Computed values

With PBEsol, we obtain for CsCl-type RuSi in Pm-3m (+2% biaxial strain in the (001) plane, other dimensions held) a mean NN distance of 2.558 Å, a shortest Si–neighbor distance in the first coordination shell of 2.558 Å and a longest Si bond length in the first coordination shell of 2.558 Å.
With PET-OMAD-S (machine-learned potential), we obtain for CsKBrI in P4mm a Hill shear modulus of 5.78 GPa, a modulus of elasticity (Hill average) of 14.58 GPa, an elastic tensor component C11 of 19.23 GPa, an elastic tensor component C12 of 12.66 GPa, an elastic tensor component C13 of 2.88 GPa and an elastic tensor component C33 of 18.45 GPa.
With r2SCAN, we obtain for Zr2Nb3C2N3 in I4mm (+1.5% biaxial strain in the (100) plane) a cell volume per atom of 11.9 Å3/atom.
Calculations on CaCH2O3Cl in C2/m with r2SCAN (remark: doubtful) yield an average electron effective mass of 3.46 m0.
With PBE, we obtain for orthorhombic strontium lead tin oxide (SrPbSn2O6) in Amm2 (-1.5% uniaxial strain along [010]) an E_strain of 1.946 meV atom⁻¹ and a longitudinal stress in uniaxial tension (+) or compression (−) of -2.819 GPa.
With PBEsol, we obtain for monoclinic TiGe2O6 in C2 (on the lattice of TiSi2O6) (remark: doubtful) an average electron effective mass of 1.19 m0.
With PBE, we obtain for tetragonal intermetallic Ag3Au5 in I4/mmm (+2% biaxial strain in the (110) plane) an E_strain of 3.495 meV atom⁻¹ and a direction-averaged in-plane stress σip (positive for tension) of 1.400 GPa.
With PBE, we obtain for tetragonal platinum mercury phosphide (Pt5HgP) in P4/mmm (+3.6% biaxial strain in the (001) plane) a lattice strain Δd/d0 of the (001) planes of -3.810 %.
With PBEsol, we obtain for orthorhombic barium scandium tantalum oxide (Ba2ScTaO6) in Pmm2 (+1.5% uniaxial strain along [100]) an average electron effective mass of 0.45 m0.
With LDA, we obtain for hexagonal intermetallic MgCo2 in P6_3/mmc (spins alternating (11-20) planes) a net magnetization of 0.16 μ_B/atom.
With r²SCAN+rVV10, we obtain for rhombohedral intermetallic Fe2Co4InAl in R-3m (+3.6% biaxial strain in the (0001) plane) a net magnetization of 1.33 μ_B/atom.
Measurements on SiC (P63mc) find a volume of 10.34 Å³/atom (diffraction). With GFN1-xTB (tight binding), we obtain for 2H-SiC a cell volume per atom of 11.3 Å3/atom.
Calculations on trigonal gallium aluminum nitride (Ga5AlN6) in P3m1 (-1.5% biaxial strain in the (0001) plane, other dimensions held) with HSE06@PBE yield a calculated band gap of 3.64 eV.
With r2SCAN, we obtain for rhombohedral silver cadmium vanadium oxide (AgCd3VO6) in R-3c a largest on-site spin moment of 0.000 Bohr magnetons.
With GFN1-xTB (tight binding), we obtain for Ga7BP8 in Pm a softest optical mode frequency at q = 0 (negative if unstable) of 72.01 cm^-1.
With LDA, we obtain for trigonal Al2PAs in P3m1 (+3% uniaxial strain along [0001]) a softest optical mode frequency at q = 0 (negative if unstable) of 50.77 cm^-1 and a mean high-frequency relative permittivity of 8.969.
With LDA, we obtain for Sn4Si3C in P3m1 a D(E) averaged from about 0.2 eV below to about 0.2 eV above EF of 0.281 states/eV per atom.
With PBEsol, we obtain for In3Li5O4 in C2/m a ⟨d⟩ from the Li site to its 2 NNs of 1.855 Å.
Calculations on monoclinic intermetallic CrFeHfSn2 in P2_1/c with PBE yield a cell volume per atom of 18.0 Å3/atom.
In the lab, Al0.5Ga1.5O3 (alloy, monoclinic beta, C2/m) shows a band gap of 5.15 eV (film, XPS energy loss onset). Calculations on Ga3AlO6 in Cm with PBEsol yield a calculated minimum direct energy gap of 2.399 eV.
Calculations on NiAs-type MoN (+2% uniaxial strain along [1-100], other dimensions held) with PBE yield a mean NN distance of 2.188 Å, a shortest Mo–neighbor distance in the first coordination shell of 2.188 Å and a longest Mo bond length in the first coordination shell of 2.193 Å.
With PET-MAD-S 1.6 (machine-learned potential), we obtain for double perovskite Ba2CaMoO6 a K0 of 116 GPa.
Calculations on monoclinic Sc6C5N in C2/m with r2SCAN yield a cell volume per atom of 12.6 Å3/atom.
With PBE, we obtain for rhombohedral intermetallic VPtPd12Al12 in R-3 a largest on-site spin moment of 1.850 Bohr magnetons.
Calculations on Ga2TeS in Fmmm with PET-OMAD-S (machine-learned potential) yield a cell volume per atom of 23.6 Å3/atom.
Experimentally, InSe (R3m) has a formation enthalpy of -118 kJ/mol (at 298 K). Calculations on gamma-InSe in R3m with LDA yield an E_form of -0.50 eV atom⁻¹.
Calculations on monoclinic palladium iridium germanide (PdIr3Ge4) in Pm (on the lattice of PdNi3Ge4) with LAK yield a D(E) averaged from about 0.2 eV below to about 0.2 eV above EF of 0.309 states/eV per atom.
With PBEsol, we obtain for orthorhombic AuLaSSe in Amm2 (at 1 GPa) a cell volume per atom of 22.3 Å3/atom.
Experimentally, unstrained SiO2 (P42/mnm) has an optical gap of 8.75 eV (single crystal, 290 K, optical absorption threshold). With PBE, we obtain for orthorhombic tridymite (SiO2) in C2221 (+2% biaxial strain in the (001) plane, other dimensions held) a calculated minimum direct energy gap of 5.415 eV.
Calculations on rhombohedral Mg2Zn3S4Se in R3m with PET-OMAD-S (machine-learned potential) yield an E_form of -1.02 eV atom⁻¹.
Calculations on tetragonal cadmium mercury selenide (CdHgSe2) in P-4m2 (on the lattice of CdHgS2) with PBE+D3 (remark: doubtful: the gap is so narrow that the bands may be crossed or inverted) yield a calculated band gap of 0.12 eV.
With PBE, we obtain for Mo2CoNiSi8 in P2/m (at 12 GPa) a cell volume per atom of 13.5 Å3/atom.